Crystal	Space group	System	Method	Result	measured
Mn2NiZnAl4	Pmmm	-4.5% biaxial strain in the (001) plane, other dimensions held	PBE	density of states within about 0.2 eV of the Fermi level 0.385 states/eV per atom; spin polarisation near the Fermi level -3.93 %; largest spin moment on one atom 2.233 μB; energy relative to the unstrained cell 55.06 meV/atom; mean in-plane stress, positive in tension -16.30 GPa	-
cubic BiSb (bismuth antimonide)	Fm3̄m	-	HSE06	computed band gap 0.00 eV	-
WSeTe	-	sheet, +2% biaxial strain in its plane	HSE06@PBE	computed smallest direct gap 1.554 eV	-
alpha-silicon nitride	-	-1.5% biaxial strain in the (0001) plane	MACE-MPA-0 (machine-learned potential)	volume 10.4 Å³/atom	unstrained Si3N4 (P31c): volume 10.49 Å³/atom (diffraction)
orthorhombic CsAu₂Br₃	Cmcm	-	PBE	energy of formation -0.67 eV/atom	-
AgPO3	Fd-3m	-	HSE06	computed band gap 2.54 eV	-
NbWTi2O8	Cm	-0.5% biaxial strain in the (001) plane	CHGNet 0.3.0 (machine-learned potential)	energy relative to the unstrained cell 0.575 meV/atom; mean in-plane stress, positive in tension -1.294 GPa	-
K2TaBiO6	Fm-3m	-	LDA	birefringence (extraordinary less ordinary index) 0.000	-